Q: What does r²SCAN+rVV10 give for 1T-TaTe₂ in P-3m1?
A: The cell volume per atom is 27.6 A^3/atom.
In experiments on TaTe2 (C2/m), the volume is 26.32 Å³/atom (diffraction).

Q: What does DFT-HSE06 give for Al₂Mn₂Si in P-3m1 (remark: doubtful)?
A: The elastic modulus C44 is 58.38 GPa, the ν_VRH is 0.269, the polycrystalline longitudinal sound velocity is 5.530 km s⁻¹, the polycrystalline transverse sound velocity is 3.107 km s⁻¹ and the Debye temperature from elastic constants is 410.3 K.

Q: What does DFT-r2SCAN give for MoW₅N₆ in P3m1 (+1% (0001) biaxial strain)?
A: The D(E) averaged from about 0.4 eV below to about 0.4 eV above EF is 0.662 states/eV per atom, the E_strained − E_unstrained is 3.153 meV/atom and the mean biaxial stress (tension positive) is 4.255 GPa.

Q: What does DFT-PBEsol give for Al₆FeGe₂ in P-62m?
A: The elastic modulus C33 is 152.0 GPa, the elastic modulus C44 is 47.17 GPa, the ν_VRH is 0.264, the polycrystalline longitudinal sound velocity is 6.197 km s⁻¹, the polycrystalline transverse sound velocity is 3.509 km s⁻¹ and the Debye temperature from elastic constants is 463.7 K.

Task: estimate the DFT-HSE06 result for Ca₃SiO in Imma.
Answer: computed electronic band gap 0.62 eV
Experimentally, Ca3SiO (Imma) has a band gap of 0.87 eV (powder, diffuse reflectance).

Task: estimate the DFT-PBEsol result for PbTlI₃ in Cmcm.
Answer: cell volume per atom 39.7 A^3/atom
Measurements on it find a volume of 40.81 Å³/atom (diffraction).

Q: What does mBEEF give for SeO₂Br₂ in P4/mmm (at the lattice parameters of TeO₂Br₂)?
A: The D(E) averaged from about 0.2 eV below to about 0.2 eV above EF is 0.690 states/eV per atom.

Q: What does DFT (LDA) give for VBaNaF₆ in P312?
A: The B0 is 63 GPa.